Simulation summary

TiZrCa$_{2}$O$_{6}$ (P4mm, No. 99)
functional: PBEsol
atomic volume: 13.0 Å³/atom

Bi$_{2}$LiKO$_{6}$ (R3, No. 146)
functional: PBEsol+D3(BJ)
atomic volume: 13.7 Å³/atom

SnHfS$_{2}$Se$_{2}$ (P3m1, No. 156)
functional: r2SCAN+D3(BJ)
atomic volume: 24.2 Å³/atom

GaAlP2 (R3m)
functional: GFN1-xTB (tight binding)
atomic volume: 21.9 Å³/atom

MoW$_{3}$S$_{4}$Se$_{4}$ (P3m1, No. 156), (0001) plane strained biaxially by -2%
functional: PET-OMat-S+D3(BJ) (machine-learned potential)
atomic volume: 18.1 Å³/atom

GaTiLa$_{2}$O$_{6}$ (P4/mmm, No. 123), 15 GPa
functional: PBEsol
atomic volume: 11.0 Å³/atom

Al$_{4}$ScBN$_{6}$ (P3m1, No. 156), 4.5 GPa
functional: SevenNet-l3i5 (machine-learned potential)
atomic volume: 10.3 Å³/atom

ordered Pt$_{3}$Ga$_{0.5}$Al$_{0.5}$ (P4/mmm, No. 123), 1.5 GPa
functional: MACE-MPA-0 (machine-learned potential)
atomic volume: 15.1 Å³/atom

Al5N2PAs2 (R3m), -0.8% uniaxial strain along [0001]
functional: PBE
atomic volume: 17.3 Å³/atom

Al$_{2}$BiLaO$_{6}$ (I-42m, No. 121)
functional: SevenNet-l3i5 (machine-learned potential)
atomic volume: 11.1 Å³/atom

ZnFe$_{3}$C (Pm-3m, No. 221)
functional: PBE
atomic volume: 10.8 Å³/atom

PbSi2Ge3 (I-4m2), I-4m2 order
functional: PBE
atomic volume: 25.3 Å³/atom

Cu$_{2}$Au (P-3m1, No. 164)
functional: rev-vdW-DF2
atomic volume: 14.0 Å³/atom

titanium (Fm-3m, No. 225)
functional: AM05
atomic volume: 16.7 Å³/atom
experimental value: Ti (P63/mmc): volume = 17.66 Å³/atom (diffraction)

ZnMg$_{2}$O$_{3}$ (P3m1, No. 156), (0001) plane strained biaxially by -2.4%
functional: rigid-ion Morse (force field)
atomic volume: 11.7 Å³/atom

rock-salt thallium(I) chloride
functional: PBEsol
atomic volume: 31.5 Å³/atom
experimental value: TlCl (Pm-3m): volume = 29.68 Å³/atom (diffraction)

ruthenium metal (Im-3m, No. 229)
functional: PBE
atomic volume: 14.4 Å³/atom
experimental value: Ru (P63/mmc): volume = 13.57 Å³/atom (diffraction)

RuNbBa$_{2}$O$_{6}$ (Fm-3m, No. 225)
functional: r²SCAN
atomic volume: 13.5 Å³/atom

BeZnO2 (Pmn21)
functional: SevenNet-l3i5 (machine-learned potential)
atomic volume: 9.3 Å³/atom

B2 CdAu (Pm-3m)
functional: SevenNet-l3i5 (machine-learned potential)
atomic volume: 19.6 Å³/atom
experimental value: volume = 18.30 Å³/atom (diffraction)

Zn$_{6}$B$_{2}$C$_{3}$O$_{3}$ (Pmm2, No. 25), 12 GPa
functional: PBE
atomic volume: 10.2 Å³/atom

bcc magnesium metal
functional: PET-MAD-S 1.6 (machine-learned potential)
atomic volume: 22.5 Å³/atom
experimental value: Mg (P63/mmc): volume = 23.24 Å³/atom (diffraction)

magnesium sulphide (P6$_{3}$mc, No. 186)
functional: PW91
atomic volume: 23.7 Å³/atom
experimental value: MgS (Fm-3m): volume = 17.61 Å³/atom (diffraction)

PtNi (P2, No. 3)
functional: MEAM (force field)
atomic volume: 13.1 Å³/atom